Benchmark for Mg2GeO4 (Fd-3m)

### Transverse speed of sound
| source | value | notes |
|---|---|---|
| MACE-MPA-0 (machine-learned potential) | 4.745 km/s | calculated |
| r2SCAN, from the elastic constants | 4.99 km/s | calculated |
| HSE06 | 4.996 km/s | calculated |
| rigid-ion Morse (force field) | 4.484 km/s | calculated |
| SevenNet-0 (machine-learned potential) | 4.581 km/s | calculated |
| r2SCAN | 4.999 km/s | calculated |
| PBEsol | 4.807 km/s | calculated |
| measured | 4.9 km/s | spinel, polycrystal |

### Lattice constant a
| source | value | notes |
|---|---|---|
| HSE06 | 8.242 Å | calculated |
| r2SCAN | 8.242 Å | calculated |
| PBEsol | 8.26 Å | calculated |
| measured | 8.255 Å | spinel |
| measured | 8.25 Å | spinel, neutron powder diffraction |

### Volume
| source | value | notes |
|---|---|---|
| rSCAN | 10.01 Å³/atom | calculated |
| TPSS | 10.17 Å³/atom | calculated |
| HSE06 | 9.998 Å³/atom | calculated |
| PBE0 | 10.02 Å³/atom | calculated |
| LDA | 9.821 Å³/atom | calculated |
| r2SCAN+U+rVV10 | 9.95 Å³/atom | calculated |
| PBEsol | 10.07 Å³/atom | calculated |
| SevenNet-l3i5 (machine-learned potential) | 10.39 Å³/atom | calculated |
| revTPSS | 10.11 Å³/atom | calculated |
| HSEsol | 9.811 Å³/atom | calculated |
| r2SCAN | 10.02 Å³/atom | calculated |
| PBE | 10.4 Å³/atom | calculated |
| rigid-ion Morse (force field) | 10.37 Å³/atom | calculated |
| r2SCAN+rVV10 | 9.95 Å³/atom | calculated |
| measured | 10.01 Å³/atom | diffraction |